LDA gives trigonal Ge2Si5C (space group P3m1) a computed band gap of 0.00 eV.
PET-OMAD-S (machine-learned potential) gives trigonal Al2NbTi5C4 (space group P3m1) a bulk modulus of 155 GPa.
GW (G0W0@r2SCAN) predicts that MgZn3S4 (space group R3m) has a computed band gap of 3.71 eV. In experiments on Zn0.75Mg0.25S (alloy, P63mc), the band gap is 3.95 eV (film, 300 K, optical transmission).
HSE06 gives L12 Cu3Ag (space group Pm-3m) (cell parameters taken from PdCu3) (remark: doubtful: the k-mesh, or the interpolation on it, may be too coarse) a density of states within about 0.2 eV of the Fermi level of 0.287 states/eV per atom and a mean Fermi velocity of 10.64 10⁵ m/s.
r²SCAN gives monoclinic Ta2Hf3N5 (space group C2/m) a volume of 11.2 Å³/atom.
LDA gives rhombohedral NiCoW2Nb4 (space group R-3m) a density of states within about 0.2 eV of the Fermi level of 0.913 states/eV per atom, a spin polarisation near the Fermi level of 13.48 % and a largest spin moment on one atom of 0.659 μB.
PET-OMat-S (machine-learned potential) predicts that trigonal Sn3In3Au4 (space group P3m1) has a formation energy of -0.22 eV/atom.
HSE06 predicts that tetragonal Li5PSe (space group P4/mmm) (cell parameters taken from Li5PS) has a computed smallest direct gap of 2.841 eV and a hole mass (harmonic mean over directions) of 0.432 m_e.
GGA-PBEsol gives rhombohedral InSr (space group R-3m) (starting from the CuPt-type structure) a density of states within about 0.2 eV of the Fermi level of 0.869 states/eV per atom, a mean Fermi velocity of 5.230 10⁵ m/s, a shear modulus (Hill average) of 9.23 GPa, a Young's modulus (Hill average) of 24.68 GPa, an elastic constant C11 of 33.25 GPa and an elastic constant C12 of 15.87 GPa.
SevenNet-l3i5 (machine-learned potential) predicts that tetragonal AlW4Mo5 (space group P4/mmm) (cell parameters taken from Ta5W4Al) has a shear modulus (Hill average) of 51.62 GPa, a Young's modulus (Hill average) of 141.1 GPa, an elastic constant C11 of 267.7 GPa, an elastic constant C12 of 144.2 GPa, an elastic constant C13 of 139.5 GPa and an elastic constant C33 of 220.7 GPa.
SevenNet-l3i5 (machine-learned potential) predicts that rhombohedral Cd7S2SeTe4 (space group R3m) has a volume of 25.6 Å³/atom.
r²SCAN predicts that rhombohedral Co3U (space group R-3m) (+3% (0001) biaxial strain) has a volume of 13.3 Å³/atom.